- La2AuZnGe2 (space group P-6m2, No. 187): DFT (r2SCAN) density of states within about 0.4 eV of the Fermi level 0.606 states/eV per atom
- TaTiIr2Rh2Zn2 (space group P-4m2, No. 115), 1 + 1 superlattice: PET-OMat-S (machine-learned potential) shear modulus (Hill average) 75.42 GPa, Young's modulus (Hill average) 202.5 GPa, Poisson's ratio (Hill average) 0.343, longitudinal speed of sound in a polycrystal 4.847 km/s, transverse speed of sound in a polycrystal 2.372 km/s, elastic Debye temperature 323.7 K
- Nb5RuGe2 (space group P-4m2, No. 115): MS-B86bl (remark: doubtful: it includes the strain energy of another functional's geometry) energy of formation -0.4 eV/atom
- cadmium monoxide (CdO) (space group Fm-3m, No. 225): DFT (r2SCAN) volume 13 Å³/atom; vs measured: volume = 12.94 Å³/atom (diffraction)
- Pb2SeS (space group P4/mmm), 1 + 1 superlattice: PET-MAD-S 1.6 (machine-learned potential) volume 28 Å³/atom
- ZrNi2Ge2 (space group I4/mmm, No. 139): revTPSS computed band gap 0.0 eV
- ordered Si0.5Ge0.5S2 (space group I-4, No. 82), 1 + 1 superlattice: optB88-vdW (remark: doubtful: it relaxed to a cell whose proportions differ from the given one's by over 8%) bulk modulus 30 GPa
- CoPb2 (space group I4/mcm): hybrid DFT (HSE06) (remark: doubtful: it includes the strain energy of another functional's geometry) energy of formation 0.5 eV/atom
- VNiGe (space group P-6m2, No. 187): DFT (PBEsol) energy of formation -0.3 eV/atom
- RhPtAg (space group P2/c, No. 13), 2 + 2 superlattice: rMS-RPBEl energy of formation 0.1 eV/atom
- indium orthovanadate-V: DFT (r2SCAN) volume 11 Å³/atom; vs measured: InVO4 (Cmcm): volume = 13.53 Å³/atom (diffraction)
- ZrWSe4 (space group R3m), 2 + 2 superlattice: hybrid DFT (HSE06) computed band gap 0.0 eV